Simulation summary

- Lu2Si2S7 (C2/m): HSE06+BSE refractive index at 589 nm including excitonic effects 2.642
- GeO2 (Pnma): HSE06+BSE refractive index at 589 nm including excitonic effects 1.971 [observed: GeO2 (quartz, P3121): refractive index 1.735]
- Na3BrI2 (Cm), Cm order with 50% unlike pairs: HSE06+BSE refractive index at 589 nm including excitonic effects 1.879
- tetragonal LiLa2AgO2S2 (P-4m2): HSE06+BSE refractive index at 589 nm including excitonic effects 2.508
- cubic barium zirconium oxide (Pm-3m): HSE06+BSE refractive index at 589 nm including excitonic effects 2.252
- tetragonal Zn2SiS4 (I-42d): HSE06+BSE refractive index at 589 nm including excitonic effects 2.535
- orthorhombic MgSiN2 (Pna21), +1.6% uniaxial strain along [001], other dimensions held: HSE06+BSE refractive index at 589 nm including excitonic effects 2.160
- trigonal Ac2SeTeH2 (P-3m1): HSE06+BSE refractive index at 589 nm including excitonic effects 2.973
- AlN (aluminium nitride), +3% [1-100]/[11-20] shear strain: HSE06+BSE refractive index at 589 nm including excitonic effects 2.228 [observed: unstrained AlN (wurtzite, P63mc): refractive index 2.2 (300 K)]
- cubic Ca2ScAsO6 (Fm-3m): G0W0+BSE refractive index at 589 nm including excitonic effects 1.934
- trirutile-type magnesium ditantalate, uniaxial [110] strain of +3%: HSE06+BSE refractive index at 589 nm including excitonic effects 2.318 [observed: unstrained MgTa2O6 (P42/mnm): refractive index 2.07 (in the basal plane, direct focusing in a polarizing microscope)]
- trigonal Ca2I3Br (P-3m1): HSE06+BSE refractive index at 589 nm including excitonic effects 2.378
- cubic CaSiO3 perovskite (Pm-3m), -3% uniaxial strain along [001]: HSE06+BSE refractive index at 589 nm including excitonic effects 1.944 [observed: unstrained CaSiO3 (phase not stated): refractive index 1.62]
- monoclinic Mg2SnSi2O8 (C2/m), using the Mg2SnGe2O8 cell parameters: G0W0+BSE refractive index at 589 nm including excitonic effects 1.845
- cubic SnGe5N8 (F-43m), using the SnSi5N8 cell parameters: HSE06+BSE refractive index at 589 nm including excitonic effects 2.433
- monoclinic In2Si2O7 (indium pyrosilicate) (C2/m): HSE06+BSE refractive index at 589 nm including excitonic effects 1.863
- orthorhombic SrHfO3 (strontium hafnium oxide) (Cmcm), uniaxial [100] strain of -2%: HSE06+BSE refractive index at 589 nm including excitonic effects 1.809
- Li2BeSnSe4 (I-4): HSE06+BSE refractive index at 589 nm including excitonic effects 2.778
- SrLu2HfO6 (R-3): HSE06+BSE refractive index at 589 nm including excitonic effects 2.025
- C6N4 (P-43m): HSE06+BSE refractive index at 589 nm including excitonic effects 2.160
- thortveitite-type indium digermanate: HSE06+BSE refractive index at 589 nm including excitonic effects 1.963
- fluorite TiO2 (Fm-3m): HSE06+BSE refractive index at 589 nm including excitonic effects 3.085 [observed: TiO2 (phase not stated): refractive index 2.9 (at 488 nm, 298 K)]
- orthorhombic-I zirconium(IV) oxide (Pbca): G0W0+BSE refractive index at 589 nm including excitonic effects 2.275 [observed: ZrO2 (cubic, Fm-3m): refractive index 2.2199 (at 404.656 nm, 298 K, yttria-stabilised cubic zirconia)]
- titanite-type CaGe2O5 (C2/c): HSE06+BSE refractive index at 589 nm including excitonic effects 1.944